Crystal; Space group; System; Theory; Remark; Result; measured
LiNbO3-type ZnGeO3; R3c; +1% uniaxial strain along [11-20]; DFT (r2SCAN); -; mean transverse strain ε_trans -0.287 %; -
MgTe; No. 160; -1% biaxial strain in the (0001) plane; DFT (r2SCAN); -; "lowest ω_opt(Γ) (< 0 if imaginary) 36.53 1/cm; direction-averaged lattice contribution to the thermal conductivity at 300 K 13.06 W m⁻¹ K⁻¹; lattice thermal conductivity perpendicular to the c axis at 300 K 12.89 W m⁻¹ K⁻¹; c-axis κ_lat at 300 K 13.39 W m⁻¹ K⁻¹; average κ_L at 300 K (isotopically pure) 13.71 W m⁻¹ K⁻¹"; -
SnIn2Ni3; No. 155; -; r²SCAN+rVV10; -; DOS near E_F (about ±0.4 eV) 0.471 states/eV per atom; -
ordered In0.5Ga0.5S0.5Se0.5; No. 186; +2.25% shear strain between [1-100] and [0001]; SG4; -; theoretical band-gap energy 0.77 eV; -
ordered Sc0.5In0.5N; No. 160; -0.75% uniaxial strain along [0001]; evGW@r²SCAN; -; theoretical lowest direct bandgap 2.414 eV; -
BiCaKI6; No. 149; -0.8% biaxial strain in the (0001) plane; MACE-MPA-0 (machine-learned potential); -; cell volume per atom 48.9 Å3/atom; -
ScNa2SbSe4; No. 10; -; DFT (PBEsol); doubtful; static dielectric constant 26.3; -
AlAuNb; No. 107; -; DFT (r2SCAN); -; "unit-cell parameter a 2.996 Å; lattice constant c 11.07 Å; volumetric mass density 10.59 g/cm³; mean NN distance 2.723 Å"; -
BiCsS2; No. 160; -; DFT (r2SCAN); -; formation energy -0.91 eV atom⁻¹; -
ZrMn2; I4/mmm; -; DFT (PBEsol); -; "DOS near E_F (about ±0.2 eV) 1.116 states/eV per atom; mean carrier speed at the Fermi energy 3.110 10⁵ m/s"; -
HfPbO3; No. 160; -; DFT-LDA; -; theoretical band-gap energy 2.82 eV; HfPbO3 (perovskite, Pbam): band gap = 3.4 eV (optical measurement)
KSbF6; No. 148; -; DFT (PBEsol); -; formation energy -2.55 eV atom⁻¹; -
ordered BeBr1.5I0.25Cl0.25; No. 1; -; LAK; -; theoretical band-gap energy 5.58 eV; -
CdHg3TeSSe2; Amm2; -; DFT (r2SCAN); -; "volumetric mass density 7.149 g/cm³; mean NN distance 2.634 Å; unit-cell parameter a 4.391 Å; lattice parameter b 8.781 Å; lattice constant c 12.43 Å; mean Hg-site bond distance (CN = 4) 2.689 Å"; -
RbFeO6Cl; P312; -; hybrid DFT (HSE06); -; lowest ω_opt(Γ) (< 0 if imaginary) 69.21 1/cm; -
Ru3Zr5; No. 123; -; DFT-LDA; -; DOS near E_F (about ±0.2 eV) 0.692 states/eV per atom; -
RhRbCs2Cl6; No. 225; +1.5% shear strain between [110] and [001]; DFT (r2SCAN); -; "E(ε) − E(0) 0.098 meV/atom; shear stress τ 0.066 GPa"; -
Cr2IrAu5; I4/mmm; -; DFT (PBEsol); -; bulk elastic modulus 187 GPa; -
PbS2; No. 227; -; PET-OMat-S (machine-learned potential); -; formation energy 0.03 eV atom⁻¹; -
PdSeO3; No. 11; -0.8% biaxial strain in the (001) plane; DFT-LDA; -; "E(ε) − E(0) 0.337 meV/atom; average in-plane stress (tensile positive) -0.300 GPa"; -
TaW5N6; No. 156; -; DFT (r2SCAN); -; DOS near E_F (about ±0.4 eV) 0.649 states/eV per atom; -
CuIn2Pd5; No. 139; -; DFT (PBEsol); -; "elastic constant C44 84.21 GPa; Poisson's ratio ν_H in the Hill approximation 0.345; longitudinal sound velocity v_l (polycrystalline) 4.681 km s⁻¹; transverse elastic wave velocity in the polycrystal 2.279 km s⁻¹; θ_D^el 306.9 K"; -
2H-AlAgO2; -; +1% uniaxial strain along [0001]; DFT (r2SCAN); -; static dielectric constant 10.2; -
beta-Si3N4; No. 176; +2.25% shear strain between [0001] and [1-100]; HSE06+BSE; -; "exciton binding energy (lowest direct state) 0.440 eV; 589 nm refractive index with excitonic contributions included 2.058"; "unstrained Si3N4 (β, P63/m): refractive index = 2.05 (at 589 nm, in the basal plane); unstrained Si3N4 (γ (spinel type), Fd-3m): exciton binding energy = 0.6 eV"